{"compound": "YAuCu4", "space_group": "F-43m", "method": "DFT (PBEsol)", "theoretical electronic band gap [eV]": 0.00}
{"compound": "Cd2Mg2SSe3", "space_group": "P3m1", "method": "hybrid DFT (HSE06)", "theoretical electronic band gap [eV]": 2.33}
{"compound": "Ga2Al4As5P", "space_group": "P3m1", "method": "DFT (r2SCAN)", "K0 [GPa]": 77}
{"compound": "Rb2CoF4", "space_group": "I4/mmm", "system": "-2% axial strain in the [110] direction", "method": "PET-OMat-S (machine-learned potential)", "volume per atom [A^3/atom]": 17.4}
{"compound": "PdPbI6", "space_group": "R-3m", "system": "biaxial ε∥ = -0.75%, (0001) plane", "method": "hybrid DFT (HSE06)", "remark": "doubtful: the k-mesh, or the interpolation on it, may be too coarse", "density of states within about 0.2 eV of the Fermi energy [states/eV per atom]": 0.141}
{"compound": "spinel MgFe2O4", "method": "PET-OMat-S (machine-learned potential)", "remark": "not the ground state", "volume per atom [A^3/atom]": 11.1, "expt.": "volume = 10.43 Å³/atom (diffraction)"}
{"compound": "K2MgI4", "space_group": "Cmmm", "method": "optB88-vdW", "electron effective mass m* [mₑ]": 0.37}
{"compound": "BaZrF6", "space_group": "Fm-3m", "system": "-2.25% biaxial strain in the (110) plane", "method": "hybrid DFT (HSE06)", "volume per atom [A^3/atom]": 23.9, "expt.": "unstrained BaZrF6 (Cmme): volume = 15.02 Å³/atom (293 K, diffraction)"}
{"compound": "CO2", "space_group": "Pbcn", "system": "under 2 GPa", "method": "vdW-DF3-opt2", "remark": "without LO-TO splitting", "highest optical phonon frequency at Γ [cm-1]": 2355, "expt.": "CO2 (alpha-CO2 (cubic), Pa-3): highest zone-centre phonon = 2344 cm⁻¹ (film, 65 K, infrared transmission spectroscopy)"}
{"compound": "NaBe4As3", "space_group": "P4/mmm", "method": "BEEF-vdW", "lowest q = 0 optical phonon frequency ν_opt (minus sign if imaginary) [cm-1]": -194.8}
{"compound": "ZrCuGe", "space_group": "I4/mmm", "method": "DFT (r2SCAN)", "density of states within about 0.2 eV of the Fermi energy [states/eV per atom]": 0.284}
{"compound": "MgTiIrAl", "space_group": "F-43m", "method": "DFT (PBEsol)", "orientationally averaged effective hole mass (harmonic average) [mₑ]": 0.835, "Hill-averaged shear modulus GH [GPa]": 76.45, "isotropic Young's modulus in the Voigt–Reuss–Hill (VRH) scheme [GPa]": 197.8, "elastic tensor component C11 [GPa]": 209.1, "elastic tensor component C12 [GPa]": 134.7}
{"compound": "TaV2MoO6", "space_group": "R3", "system": "biaxial ε∥ = +0.8%, (0001) plane", "method": "DFT (r2SCAN)", "out-of-plane strain ε⊥ for the (0001) orientation [%]": -0.916}
{"compound": "In5GaN5As", "space_group": "Cm", "system": "+2% biaxial strain in the (001) plane", "method": "GFN1-xTB (tight binding)", "strain energy per atom [meV/atom]": 4.351, "mean in-plane stress σ∥ (positive = tensile) [GPa]": 1.954}
{"compound": "Li2BaSnSTeSe2", "space_group": "Cm", "method": "AM05", "theoretical electronic band gap [eV]": 1.27}
{"compound": "Ti4CoAl3", "space_group": "Cm", "method": "DFT (PBEsol)", "E_form [eV per atom]": -0.26}
{"compound": "InGaTeS", "space_group": "Pm", "system": "Pm-ordered, unlike-pair fraction 0%", "method": "rev-vdW-DF2", "volume per atom [A^3/atom]": 28.9}
{"compound": "In2Ga4AsPSb4", "space_group": "Cm", "method": "DFT (r2SCAN)", "theoretical electronic band gap [eV]": 0.00}
{"compound": "AuTaS3", "space_group": "Cmcm", "system": "under 4 GPa", "method": "DFT (PBEsol)", "volume per atom [A^3/atom]": 17.3}
{"compound": "FeIrPt6", "space_group": "I4/mmm", "system": "+2% (001) biaxial strain, out-of-plane dimension fixed", "method": "PET-OMat-S (machine-learned potential)", "strain energy per atom [meV/atom]": 15.36, "mean in-plane stress σ∥ (positive = tensile) [GPa]": 8.478}
{"compound": "W2TiS5Te", "space_group": "Cm", "system": "+1% biaxial strain in the (001) plane", "method": "GFN1-xTB (tight binding)", "remark": "doubtful: it relaxed to a cell whose proportions differ from the given one's by over 8%", "volume per atom [A^3/atom]": 17.4}
{"compound": "ZrNb2Ti3Ge2Si", "space_group": "Amm2", "system": "biaxial ε∥ = +2.4%, (010) plane", "method": "PET-OMat-S (machine-learned potential)", "volume per atom [A^3/atom]": 17.4}
{"compound": "rock-salt SnAs", "space_group": "Fm-3m", "method": "DFT (PBEsol)", "crystallographic density Dx [g/cm3]": 6.888, "⟨dNN⟩ [angstrom]": 2.858, "a [angstrom]": 5.716, "mean bond length between the Sn site and its 6 nearest neighbours [angstrom]": 2.858, "expt.": "a = 5.725 Å (rock salt)"}
{"compound": "Pb2ZrTaO6", "space_group": "Fm-3m", "method": "DFT (PBEsol)", "density of states within about 0.2 eV of the Fermi energy [states/eV per atom]": 0.414, "Hill-averaged shear modulus GH [GPa]": 42.71, "isotropic Young's modulus in the Voigt–Reuss–Hill (VRH) scheme [GPa]": 119.0, "elastic tensor component C11 [GPa]": 343.7, "elastic tensor component C12 [GPa]": 105.0, "elastic tensor component C44 [GPa]": 17.80}